Computed values

Crystal & Symmetry & Functional & Mean atomic volume [Å^3/atom] & measured \\
\hline
Os$_{2}$La & P6$_{3}$/mmc, hexagonal & PBE & 19 & Os2La (Fd-3m): volume = 19.29 Å³/atom (diffraction) \\
Au & Fm-3m & HSE06+D3 & 17 & volume = 16.88 Å³/atom (293 K, diffraction) \\
cubic CsPbCl3 & Pm-3m & r2SCAN+rVV10 & 36 & volume = 35.22 Å³/atom (diffraction) \\
defect chalcopyrite mercury indium selenide & - & PBEsol & 28 & volume = 28.00 Å³/atom (diffraction) \\
wurtzite-derived Zn$_{2}$PN$_{3}$ & - & vdW-DF-cx & 10 & - \\
Lu$_{5}$Ge$_{3}$ & P6$_{3}$/mcm, hexagonal & optB88-vdW & 23 & - \\
natrotantite (Ta$_{4}$Na$_{2}$O$_{11}$) & - & HSE06 & 12 & volume = 11.92 Å³/atom (293 K, diffraction) \\
C15 Ir$_{2}$La & - & MS2 & 19 & volume = 18.92 Å³/atom (diffraction) \\
In$_{2}$HgTe$_{4}$ & I$\bar{4}$2m, tetragonal & r2SCAN+D4 & 35 & In2HgTe4 (I-4): volume = 33.81 Å³/atom (diffraction) \\
In$_{3}$Ru & P4$_{2}$/mnm, tetragonal & LDA & 21 & - \\
erbium(III) chloride & C2/m, monoclinic & PBE & 35 & - \\
lanthanum zirconate pyrochlore & - & vdW-DF3-opt2 & 14 & volume = 14.35 Å³/atom (diffraction) \\
Ba$_{4}$B$_{11}$O$_{20}$F & Cmc2$_{1}$, orthorhombic & BLYP & 13 & volume = 12.04 Å³/atom (296 K, diffraction) \\
HgCs$_{2}$Se$_{2}$ & Pbam, orthorhombic & optB88-vdW & 41 & volume = 39.83 Å³/atom (100 K, diffraction) \\
SnGeS$_{3}$ & P2$_{1}$/c, monoclinic & vdW-DF-cx & 24 & volume = 24.47 Å³/atom (diffraction) \\
WAl$_{6}$Ca$_{4}$O$_{16}$ & I$\bar{4}$3m, cubic & r2SCAN & 15 & volume = 14.85 Å³/atom (diffraction) \\